Simulation summary

DFT (PBEsol) gives Ir6Zn3ZrAl2 (space group Immm) a D(E) averaged from about 0.4 eV below to about 0.4 eV above E$_{F}$ of 0.240 states/eV per atom, a G$_{VRH}$ of 107.6 GPa, an aggregate Young's modulus Y (VRH) of 280.4 GPa, a maximum zone-centre vibrational frequency of the computational cell of 329.9 cm-1, a formation energy referenced to the Fm$\bar{3}$m phases of Ir$_{2}$ZnAl and Ir$_{2}$ZnZr of -8.098 meV/atom and a Voigt-Reuss-Hill Poisson ratio ν$_{VRH}$ of 0.303.
r2SCAN+D3(BJ) gives ordered Hf$_{3}$Te$_{0.5}$Se$_{1.5}$ (space group Amm2, no. 38) (+1% isotropic strain within the (001) plane) (remark: without LO-TO splitting) a highest-frequency Γ mode without LO–TO splitting of 202 cm-1.
hybrid DFT (HSE06) predicts that ScAuGe (space group F-43m) (on the lattice of ScAuSn) has a calculated direct gap E$_{g}$,dir of 0.368 eV.
DFT (r2SCAN) predicts that Ni$_{4}$ZrMg (space group F$\bar{4}$3m, no. 216) has a cell volume per atom of 13.1 Å³ per atom.
r2SCAN+SOC gives CrC2 (space group P6/mmm) (remark: not the ground state) a D(E) averaged from about 0.2 eV below to about 0.2 eV above E$_{F}$ of 0.353 states/eV per atom, a maximum spin magnetic moment on a single atom of 2.463 Bohr magnetons and a max. abs. orbital moment on a single atom of 0.006 Bohr magnetons.
DFT (r2SCAN) gives GeSi7 (space group P-4m2) (+4.5% biaxial strain in the (001) plane) a lattice constant a of 4.042 Å, a c-axis lattice parameter of 10.53 Å, a ρ of 2.600 g/cc, a nearest-neighbor distance averaged over all atoms of 2.407 Å, a minimum first-shell coordination distance d$_{min}$ of Si of 2.401 Å and a maximum distance from Si to its first-shell neighbors of 2.434 Å.
r2SCAN+D3(BJ) gives 4H-stannic sulfide a direction-averaged lattice contribution to the thermal conductivity at 300 K of 10.89 W m⁻¹ K⁻¹, a κ$_{L}$ (⊥ c, 300 K) of 15.36 W m⁻¹ K⁻¹, a c-axis component of the lattice thermal conductivity tensor at 300 K of 1.963 W m⁻¹ K⁻¹ and an isotopically pure lattice thermal conductivity κ$_{pure}$ at 300 K, averaged over x, y and z of 11.14 W m⁻¹ K⁻¹. When SnS2 (P-3m1) is measured, the thermal conductivity is 3.45 W/(m K) (nanostructure, 16 nm, in the basal plane, 295 K, microfabricated thermoelectric measurement platform).
r2SCAN+D3(BJ) predicts that Bi$_{3}$SbGe$_{2}$O$_{10}$ (space group P1, no. 1) (remark: doubtful: it includes the strain energy of another functional's geometry) has a formation energy referenced to the Cmc21 phases of Bi$_{2}$GeO$_{5}$ and Sb$_{2}$GeO$_{5}$ of 3.628 meV/atom.
hybrid DFT (HSE06) predicts that cadmium(II) selenide (space group R3m, no. 160) ([1$\bar{1}$00] axis strained uniaxially by -1%) has a cell volume per atom of 28.9 Å³ per atom. As measured, unstrained CdSe (P63mc) has a volume of 28.05 Å³/atom (diffraction).
DFT (r2SCAN) predicts that W$_{3}$V (space group Fm$\bar{3}$m, no. 225) has a lattice constant a of 6.244 Å, a ρ of 16.43 g/cc, a nearest-neighbor distance averaged over all atoms of 2.704 Å and a minimum distance from W to any other atom of 2.704 Å.
revTPSS gives Sn$_{4}$Sr$_{2}$Te$_{5}$S (space group C2/m, no. 12) (remark: doubtful: it includes the strain energy of another functional's geometry) a formation energy referenced to the Immm phases of SrSn$_{2}$Te$_{3}$ and SrSn$_{2}$S$_{3}$ of 12.72 meV/atom.
Stillinger-Weber (force field) predicts that ordered CdS$_{0.8}$Te$_{0.2}$ (space group P3m1, no. 156) has a cell volume per atom of 26.5 Å³ per atom.
DFT (r2SCAN) gives CoMnTe (space group F$\bar{4}$3m, no. 216) ([111] axis strained uniaxially by -1.5%) a net magnetization of 1.33 Bohr magnetons per atom.
rVV10 predicts that TaN$_{2}$F$_{4}$ (space group P$\bar{1}$, no. 2) ([001] axis strained uniaxially by -3%) has a maximum distance from N to its first-shell neighbors of 1.104 Å and a mean lateral strain ε$_{lat}$ of 0.563 %.
DFT (PBEsol) gives Co$_{2}$RuNb (space group P4/mmm, no. 123) a formation energy of -0.17 eV/atom.
DFT-LDA gives B3 magnesium selenide (+3% isotropic strain within the (110) plane) a cell volume per atom of 26.1 Å³ per atom.
r2SCAN+D3(BJ) gives AgAsCO (space group P2$_{1}$/m, no. 11) a cell volume per atom of 20.4 Å³ per atom.
DFT-LDA gives Cd$_{2}$Rh$_{3}$Sb (space group P$\bar{3}$m1, no. 164) a D(E) averaged from about 0.2 eV below to about 0.2 eV above E$_{F}$ of 0.684 states/eV per atom.
vdW-DF3-opt2 predicts that AuCa$_{2}$O$_{2}$Br (space group R$\bar{3}$m, no. 166) has an elastic modulus C$_{33}$ of 113.4 GPa, an elastic modulus C$_{44}$ of 15.72 GPa, a Voigt-Reuss-Hill Poisson ratio ν$_{VRH}$ of 0.341, an isotropic aggregate V$_{P}$ of 4.101 km/s, a speed of sound (shear waves, polycrystal) of 2.016 km/s and a Debye characteristic temperature from elastic data of 250.0 K.
DFT (PBEsol) gives SnCd$_{2}$Mg (space group P4/mmm, no. 123) a calculated energy band gap of 0.00 eV.
PBE0 gives AlB$_{2}$P$_{2}$As (space group Imm2, no. 44) (at 2.5 GPa) a calculated energy band gap of 1.64 eV.
DFT (r2SCAN) predicts that MgCu$_{2}$SiS$_{2}$Te$_{2}$ (space group Fmm2, no. 42) has a hole effective mass (harmonic mean over directions) of 0.481 m₀ and a maximum zone-centre vibrational frequency of the computational cell of 433.7 cm-1.
DFT (r2SCAN) gives RhTiLiGe (space group F$\bar{4}$3m, no. 216) an electron band mass of 0.79 m₀.
BEEF-vdW predicts that PtN$_{2}$O$_{2}$ (space group R$\bar{3}$m, no. 166) (+1.5% isotropic strain within the (0001) plane) has an energy difference ΔE with respect to the unstrained lattice of 3.987 meV/atom and an average in-plane stress (σ$_{xx}$ + σ$_{yy}$)/2 (tensile > 0) of 3.010 GPa.